{"compound": "ordered Mg0.4Zn0.6S0.2Se0.8", "space_group": "No. 44", "method": "r2SCAN", "harmonic average of the effective mass of holes over crystal directions [m_e]": 0.492}
{"compound": "CoMgLi2N2", "space_group": "No. 160", "method": "SevenNet-l3i5 (machine-learned potential)", "remark": "not the ground state", "C44 [GPa]": 85.75, "Hill-averaged Poisson ratio": 0.235, "longitudinal sound velocity v_l (polycrystalline) [km/s]": 7.054, "S-wave velocity of the polycrystalline material [km/s]": 4.150, "Debye temperature derived from elastic moduli [K]": 643.1}
{"compound": "Ag3Br3Cl2", "space_group": "Cm", "method": "r2SCAN", "volume per atom [Å^3/atom]": 26.6}
{"compound": "Pt4Rh", "space_group": "No. 166", "method": "r²SCAN+SOC", "electronic density of states near the Fermi level (within about 0.2 eV) [states/eV per atom]": 1.636}
{"compound": "(0 0 1)-oriented beta-PbO2 surface", "space_group": "No. 136", "system": "6.8 Å film", "method": "PBEsol", "E_vac − E_F [eV]": 6.50}
{"compound": "(1 1 0)-oriented CoRuHfSc surface", "space_group": "No. 216", "system": "6.7 Å film", "method": "HISS+SOC", "remark": "doubtful: it includes the strain energy of another functional's geometry", "surface energy per unit area [J/m²]": 2.52}
{"compound": "(1 0 0)-oriented MnSr2O3F surface", "space_group": "No. 129", "system": "9.5 Å film", "method": "r²SCAN+rVV10", "remark": "not the ground state; doubtful: it includes the strain energy of another functional's geometry", "surface energy per unit area [J/m²]": 1.08}
{"compound": "ReLi2O3", "space_group": "No. 167", "system": "neutral Li on the Re site (Li_Re), 48-atom cell", "method": "HSE06", "remark": "doubtful: the run may have ended in a false, metastable or unconverged electronic or spin state", "electronic density of states near the Fermi level (within about 0.4 eV) [states/eV per atom]": 0.006, "total spin moment per cell [μ_B]": 10}
{"compound": "(1 0 0)-oriented GaIr2Ti surface", "space_group": "No. 139", "system": "4.1 Å film", "method": "PBEsol", "electronic density of states near the Fermi level (within about 0.2 eV) [states/eV per atom]": 0.502}
{"compound": "Ba3Rh2BiO9", "space_group": "P-3m1", "system": "neutral Bi interstitial, 30-atom cell", "method": "r²SCAN+rVV10", "remark": "doubtful: the moment doesn't fit the electron count, so bands are partly filled on this k-mesh", "total spin moment per cell [μ_B]": 2.869, "highest spin magnetic moment among all atomic sites [μ_B]": 0.763}
{"compound": "CuAgHgSnTe4", "space_group": "C2", "method": "PBEsol", "volume per atom [Å^3/atom]": 31.0}
{"compound": "L12 Rh3Nb", "method": "LDA", "remark": "doubtful: it includes the strain energy of another functional's geometry", "formation energy [eV/atom]": -0.54}
{"compound": "Fe4Y3Si4", "space_group": "No. 217", "system": "neutral interstitial Xe (Xe_i), 33-atom cell", "method": "HSE06", "electronic density of states near the Fermi level (within about 0.4 eV) [states/eV per atom]": 0.407}
{"compound": "La4Pd2Ag5", "space_group": "P2/m", "method": "PET-MAD-S 1.6 (machine-learned potential)", "formation energy [eV/atom]": -0.43}
{"compound": "(1 0 0)-oriented Ir2UGe2 surface", "space_group": "No. 129", "system": "6.2 Å film", "method": "PBEsol", "remark": "not the ground state; doubtful: the result may have an error that comes from the set-up or the analysis", "highest spin magnetic moment among all atomic sites [μ_B]": 2.056}
{"compound": "PtAg2", "space_group": "P-3m1", "system": "(10-11) surface, 9.2 Å film", "method": "HISS", "remark": "doubtful", "electronic density of states near the Fermi level (within about 0.2 eV) [states/eV per atom]": 0.274}
{"compound": "Cu3Sn", "space_group": "P63/mmc", "system": "In substituting for Cu, 1 in 18", "method": "r2SCAN", "a-axis length [Å]": 5.621, "lattice parameter c [Å]": 4.283, "average of the 12 shortest interatomic distances from the doping site [Å]": 2.826, "ΔV_atom/V_atom [%]": 4.122}
{"compound": "Al8C2S5O3", "space_group": "No. 1", "method": "r2SCAN", "remark": "doubtful", "harmonic average of the effective mass of holes over crystal directions [m_e]": 1.564}
{"compound": "(1 0 0)-oriented V2ZrCaO8 surface", "space_group": "No. 119", "system": "10.5 Å film", "method": "PBEsol", "VBM depth below vacuum [eV]": 7.38}
{"compound": "(1 0 0)-oriented Al4Ni2Co surface", "space_group": "No. 12", "system": "4.4 Å film", "method": "r2SCAN", "average distance from each atom to its closest neighbor [Å]": 2.384, "slab thickness between the outermost nuclei [Å]": 3.331, "separation of the closest pair of atoms [Å]": 2.339}
{"compound": "ZnIrBa2O6", "space_group": "No. 225", "method": "HSE06", "remark": "not the ground state; doubtful", "calculated largest energy gap near the Fermi level [eV]": 1.552}
{"compound": "Zn2Ni6N", "space_group": "No. 123", "system": "Zn-site Co (Co_Zn), 1 in 8", "method": "r2SCAN", "a-axis length [Å]": 3.684, "lattice parameter c [Å]": 7.044, "average of the 12 shortest interatomic distances from the doping site [Å]": 2.548, "ΔV_atom/V_atom [%]": 0.064}
{"compound": "(10-10)-oriented CuSc3Mg3Ge2 surface", "space_group": "No. 189", "system": "6.0 Å film", "method": "vdW-DF-C09", "E_vac − E_F [eV]": 2.96}
{"compound": "(0 0 1)-oriented Sn2AuPd8 surface", "space_group": "No. 71", "system": "6.0 Å film", "method": "SG4", "electronic density of states near the Fermi level (within about 0.2 eV) [states/eV per atom]": 0.944}
{"compound": "(0 1 0)-oriented ZnPb3STe3 surface", "space_group": "No. 38", "system": "11.8 Å film", "method": "PBEsol", "calculated smallest direct gap [eV]": 1.230}
{"compound": "SnSr2O4", "space_group": "No. 64", "lab value": "optical gap = 4.6 eV (roughly, at an unstated temperature, by optical absorption)", "method": "HISS", "calculated largest energy gap near the Fermi level [eV]": 5.592, "calculated occupied-unoccupied gap [eV]": 5.592}
{"compound": "HgZn3S4", "space_group": "Pmn21", "system": "Te substituting for S (site 2 of 3), 1 in 16", "method": "HSE06", "calculated largest energy gap near the Fermi level [eV]": 2.240, "calculated occupied-unoccupied gap [eV]": 2.240}
{"compound": "Ga6Y2La", "space_group": "No. 162", "system": "neutral vacant Ga site (Va_Ga), 27-atom cell", "method": "r2SCAN", "average outward displacement of the defect's nearest neighbors [Å]": -0.182, "maximum host-atom displacement Δr_max [Å]": 0.276}
{"compound": "(1 0 1)-oriented Al3NiRu2 surface", "space_group": "No. 123", "system": "8.4 Å film", "method": "PBEsol", "E_vac − E_F [eV]": 4.05}
{"compound": "ordered HfS1.5Se0.5", "space_group": "No. 6", "system": "nanosheet, 4 layers", "method": "GAM", "effective mass of electrons [m_e]": 0.45}
{"compound": "Ni2PtIrSi4", "space_group": "No. 6", "method": "TPSS", "remark": "doubtful: it includes the strain energy of another functional's geometry", "formation energy [eV/atom]": -0.58}
{"compound": "ordered ZrS1.75Se0.25", "space_group": "No. 8", "system": "nanosheet, 1 layer", "method": "LDA", "cleaving energy [J/m²]": 0.30}